## cubic nickel arsenide [F-43m]
SevenNet-l3i5 (machine-learned potential) results
volume: 18.7 Å³/atom
lab value: NiAs (P63/mmc): volume 14.07 Å³/atom (diffraction)

## monoclinic Na2TaNbO6 [Cm]
MACE-MPA-0 (machine-learned potential) results
volume: 12.9 Å³/atom

## cubic tin dioxide [Fd-3m]
DFT-LDA results
volume: 28.3 Å³/atom
lab value: SnO2 (P42/mnm): volume 11.92 Å³/atom (diffraction)

## GeSiO4 [Fmmm], at 6 GPa
DFT (PBE) results
volume: 19.1 Å³/atom